Calculated properties

Within HSE06, Ba3CoO6 in C2/m (on the lattice of Ba3IrO6) (remark: doubtful) is found to have a theoretical bandgap of 0.35 eV.
Within r²SCAN+D3(BJ), Zn3Al2S5Se in R3 (-1% biaxial strain in the (0001) plane) is found to have a theoretical bandgap of 2.99 eV.
When unstrained Ca3Ti2O7 (Cmc21) is measured, the band gap is 3.94 eV (single crystal, 300 K, optical absorption). Ca3Ti2O7 in I4/mmm (on the lattice of Sr3Ti2O7) was studied in GW (G0W0@r²SCAN), where its theoretical bandgap equals 3.68 eV.
LiNCO in Cmcm, orthorhombic was studied in evGW0@r²SCAN, where its theoretical bandgap equals 8.13 eV.
Experiment gives Li2ZnGeS4 (β, monoclinic, Pc) a band gap of 3.49 eV. Li2ZnGeS4 in I-42m was studied in r²SCAN, where its theoretical bandgap equals 2.62 eV.
B4P2NSb in P-4m2, tetragonal was studied in HISS (remark: doubtful), where its theoretical bandgap equals 0.66 eV.
Within r²SCAN+SOC, Ir2Pt in I4/mmm, tetragonal is found to have a theoretical bandgap of 0.00 eV.
ordered Mg0.2Cd0.8O in I-4, tetragonal was studied in ωB97X, where its theoretical bandgap equals 6.27 eV.
TiZrSnS6 in Cm was studied in vdW-DF2, where its theoretical bandgap equals 0.58 eV.
MgRh5 in R32, rhombohedral (+2.4% (0001) biaxial strain) was studied in HSE06, where its theoretical bandgap equals 0.00 eV.
Ta5W in Cmmm, orthorhombic was studied in rMS-RPBEl, where its theoretical bandgap equals 0.00 eV.
GaBr2I in C2/m, monoclinic (under 4 GPa) was studied in HSE06+D3, where its theoretical bandgap equals 3.78 eV.
Within sX-LDA, YAg5Sb in P4/mmm, tetragonal is found to have a theoretical bandgap of 0.00 eV.
Within LDA, RhAsSe in P213 (at 5 GPa) is found to have a theoretical bandgap of 1.03 eV.
Within LDA, Mo8CuAg in P-1, triclinic is found to have a theoretical bandgap of 0.00 eV.
Within HSE12s, Cs2AlVTe4 in C2 is found to have a theoretical bandgap of 2.08 eV.
Within HISS, Sc2CF2 in R-3m, rhombohedral (+2.25% (0001) biaxial strain, out-of-plane dimension fixed) is found to have a theoretical bandgap of 2.42 eV.
In2SnGeTe4 in P2/m, monoclinic was studied in HISS+SOC, where its theoretical bandgap equals 0.00 eV.
Cs2BiOF5 in I4mm (on the lattice of Cs2SbOF5) was studied in LDA, where its theoretical bandgap equals 1.35 eV.
Nb3CrC4 in Pm-3m, cubic was studied in HSE06, where its theoretical bandgap equals 0.00 eV.
Hf2RuN in Immm, orthorhombic was studied in MN15-L, where its theoretical bandgap equals 0.00 eV.
Within HSE06, Ca6ZrSe8 in Fm-3m, cubic is found to have a theoretical bandgap of 2.57 eV.
RhCuAg3 in Cm was studied in optB88-vdW, where its theoretical bandgap equals 0.00 eV.
Ta2CO in P3m1, trigonal was studied in HSE06, where its theoretical bandgap equals 0.00 eV.
GaPS2Se2 in C2, monoclinic (constrained to the InPS2Se2 lattice) was studied in r²SCAN, where its theoretical bandgap equals 2.40 eV.
BeAg2SnSe4 in I-4, tetragonal was studied in HSE06, where its theoretical bandgap equals 1.47 eV.
Within HISS, VWPt2 in C2/m, monoclinic is found to have a theoretical bandgap of 0.00 eV.
Within HSE06, ZrPbTe in P4/nmm, tetragonal (constrained to the ZrGeTe lattice) is found to have a theoretical bandgap of 0.00 eV.
Within HSE06, Al6PAs4Sb in P3m1 (on the lattice of Ga6PAs4Sb) is found to have a theoretical bandgap of 1.20 eV.
Within PBEsol, Al2B3N5 in I-4m2 is found to have a theoretical bandgap of 2.34 eV.
When unstrained BeTe (zinc blende, F-43m) is measured, the band gap is 2.8 eV (300 K, indirect, optical reflection). beryllium telluride (BeTe) in F-43m, cubic (uniaxially strained by -0.75% along [001]) was studied in HSE06, where its theoretical bandgap equals 2.62 eV.
Within LDA, Zr3C in Immm, orthorhombic is found to have a theoretical bandgap of 0.00 eV.